Computed values

- CuAl5 in Pmmn, at 1.5 GPa: WC D(E) averaged from about 0.4 eV below to about 0.4 eV above EF 0.391 states/eV per atom
- ordered Zr0.25Ti0.75Si in Pm, -3% uniaxial strain parallel to [010]: DFT (PBE) lattice constant a 5.122 angstrom, b-axis lattice constant 3.578 angstrom, unit-cell parameter c 6.771 angstrom, mass density 4.645 g/cc, average distance from each atom to its closest neighbor 2.497 angstrom, minimum distance from Ti to its nearest neighbors 2.552 angstrom
- Ga2AlN3 in P3m1: DFT-LDA effective mass of electrons 0.22 mₑ
- TiTaNbN3 in Imm2, applied [010]–[100] shear of +3.6%: SCAN D(E) averaged from about 0.2 eV below to about 0.2 eV above EF 0.407 states/eV per atom
- Cd3Se2Te in Cmc2_1, -1.2% uniaxial strain parallel to [100]: PET-OMAD-S+D3(BJ) (machine-learned potential) (remark: without LO-TO splitting) highest-frequency Γ mode without LO–TO splitting 202 cm^-1
- stannite Cu2MnSnS4: MACE-MPA-0 (machine-learned potential) heat of formation -0.43 eV per atom
- AgAlS2 in P3m1, -1% uniaxial strain parallel to [1-100]: DFT (PBEsol) calculated minimum direct band gap 1.847 eV; vs lab value: unstrained AgAlS2 (I-42d): band gap = 3.13 eV (single crystal, room-temperature gap)
- ordered Al0.25Ga0.75P in P-43m, (001)-plane biaxial strain: -1.2%: HSE06@PBE calculated energy band gap 2.13 eV